Calculated properties

r²SCAN gives Hf4 N5 Sc1 [#166] a unit cell dimension a of 3.196 angstrom and a c-axis length of 39.13 angstrom.
GGA-PBEsol predicts that As2 Co1 Cr1 [#31] has a unit cell dimension a of 3.465 angstrom, a unit cell dimension b of 5.335 angstrom, a c-axis length of 5.950 angstrom, a density of 7.876 g/cm^3, an average nearest-neighbor distance ⟨dNN⟩ of 2.349 angstrom and a minimum distance between any two atoms of 2.335 angstrom.
r²SCAN+D3(BJ) predicts that Nb2 Ni1 S4 Te2 [#12] has a unit cell dimension a of 12.77 angstrom, a unit cell dimension b of 3.353 angstrom, a c-axis length of 9.919 angstrom, a density of 5.464 g/cm^3, an average nearest-neighbor distance ⟨dNN⟩ of 2.386 angstrom and an avg. distance from Te to its 3 NNs of 2.712 angstrom.
r²SCAN gives Mo(Si) (site 5 of 5) in 15R-SiC (dopant: Mo, 5%) a unit cell dimension a of 3.096 angstrom, a c-axis length of 38.04 angstrom, an average distance from the impurity site to the 4 nearest atoms of 2.027 angstrom and an atomic volume change ΔΩ/Ω0 of 1.864 %.
r²SCAN predicts that Si substituting for P in Ag2CuPS4 [I-4] (1 in 4) has a unit cell dimension a of 5.618 angstrom, a c-axis length of 10.11 angstrom, an average distance from the impurity site to the 4 nearest atoms of 2.128 angstrom and an atomic volume change ΔΩ/Ω0 of 0.394 %.
r²SCAN predicts that B1 Na3 S3 [#15] has a unit cell dimension a of 11.74 angstrom, a unit cell dimension b of 6.625 angstrom and a c-axis length of 8.339 angstrom. In experiments on B1 Na3 S3 (C2/c), a = 11.853, b = 6.664, c = 8.406 Å (on the paper's own axes).
r²SCAN gives Sb(Nb) in cubic Nb3Sn (1 out of 24) a unit cell dimension a of 5.321 angstrom, an average distance from the impurity site to the 14 nearest atoms of 3.154 angstrom and an atomic volume change ΔΩ/Ω0 of 0.932 %.
GGA-PBEsol predicts that Ru(Fe) in Co3 Fe2 Ni3 [#2] (1 out of 8) has a unit cell dimension a of 2.458 angstrom, a unit cell dimension b of 4.292 angstrom, a c-axis length of 8.199 angstrom, an average distance from the impurity site to the 12 nearest atoms of 2.497 angstrom and an atomic volume change ΔΩ/Ω0 of 0.732 %.